Simulation summary

ordered Ga₀.₈₇₅Al₀.₁₂₅N [Cm, No. 8] / MACE-MPA-0+D3(BJ) (machine-learned potential) / formation energy per atom: -0.75 eV atom⁻¹
ordered ScGa₀.₅Al₀.₅O₃ [Cm, No. 8] / MACE-MPA-0 (machine-learned potential) / formation energy per atom: -3.03 eV atom⁻¹
LuTiO₂S [P4/mmm, No. 123] / GGA-PBE / formation energy per atom: -2.27 eV atom⁻¹
Cs2TlMnCl6 [Fm-3m] / vdW-DF-C09 / formation energy per atom: -1.87 eV atom⁻¹
intermetallic TiIn [P4/mmm, No. 123] / GGA-PBEsol (remark: doubtful: it includes the strain energy of another functional's geometry) / formation energy per atom: -0.20 eV atom⁻¹
Li2Ca [Fd-3m] / LDA / formation energy per atom: -0.01 eV atom⁻¹ [observed: Li2Ca (P63/mmc): formation enthalpy = -8.701 kJ/mol (solution calorimetry in liquid Sn)]
NaHHf₂O₅ [Cm, No. 8] / r²SCAN+D3(BJ) / formation energy per atom: -2.89 eV atom⁻¹
ordered AgIn₀.₅Al₀.₅O₂ [P1̄, No. 2], chemically ordered, P1̄ / GGA-PBE / formation energy per atom: -1.48 eV atom⁻¹
Ga₂AlAs₃ (gallium aluminum arsenide) [Cm, No. 8] / SCAN (remark: doubtful: it includes the strain energy of another functional's geometry) / formation energy per atom: -0.43 eV atom⁻¹
YSc2InN4 [Pmm2] / rSCAN / formation energy per atom: -1.55 eV atom⁻¹
CoFe₃B₂ (cobalt iron boride) [Fmm2, No. 42] / MACE-MPA-0 (machine-learned potential) / formation energy per atom: -0.30 eV atom⁻¹
ordered In₀.₈Al₀.₂Sb [R3m, No. 160] / GGA-PBE / formation energy per atom: -0.12 eV atom⁻¹
Mg2PbP2 [P-4m2] / MACE-MPA-0 (machine-learned potential) / formation energy per atom: -0.28 eV atom⁻¹
W6RhPt [P4/mmm] / r²SCAN (remark: doubtful: it includes the strain energy of another functional's geometry) / formation energy per atom: 0.11 eV atom⁻¹
beta-AlGaO₃ / MACE-MPA-0 (machine-learned potential) / formation energy per atom: -2.60 eV atom⁻¹
B2 TiZn [Pm-3m] / GGA-PBEsol / formation energy per atom: -0.21 eV atom⁻¹